## SrCaHf2O6 (space group Cmmm)
PBE results
mean electron mass: 0.53 m_e

## Co2GeSi (space group P2_1), +0.75% uniaxial strain along [100]
MACE-MPA-0+D3(BJ) (machine-learned potential) results
energy relative to the unstrained cell: 0.575 meV/atom
uniaxial stress, positive in tension: 2.167 GPa

## rubidium hexaiodoplatinate (space group Fm-3m), +3% biaxial strain in the (001) plane, other dimensions held
PET-MAD-S 1.6+D3(BJ) (machine-learned potential) results
remark: without LO-TO splitting
top optical phonon: 182 cm-1

## Zn2SeTe (space group R3m), -2% uniaxial strain along [0001]
PBEsol results
remark: without LO-TO splitting
top optical phonon: 220 cm-1

## Cs2TaNbO6 (space group P4/mmm)
PBE results
remark: doubtful: it includes the strain energy of another functional's geometry
energy of formation: -2.29 eV/atom

## TiPdAgSi (space group F-43m)
PBEsol results
energy of formation: -0.34 eV/atom

## Mn2SeSO8 (space group Amm2)
PBE results
remark: doubtful
mean electron mass: 1.35 m_e

## In2SeS, sheet
r2SCAN+D4 results
remark: doubtful
ionization energy: 6.56 eV

## La2ScAl3O9 (space group Cmmm)
LAK results
calculated band gap: 2.66 eV

## AsI3 (space group R-3)
rev-vdW-DF2 results
volume: 36.8 Å³/atom
experiment: volume = 40.19 Å³/atom (diffraction)

## TaNb2CN2 (space group P3m1), +1.5% biaxial strain in the (0001) plane, other dimensions held
PBEsol results
mean distance to the nearest neighbour: 2.232 Å
shortest distance from Nb to its first shell of neighbours: 2.223 Å
longest distance from Nb to its first shell of neighbours: 2.273 Å

## niobium phosphide (space group I4_1md), +3% biaxial strain in the (001) plane
PBEsol results
volume: 16.1 Å³/atom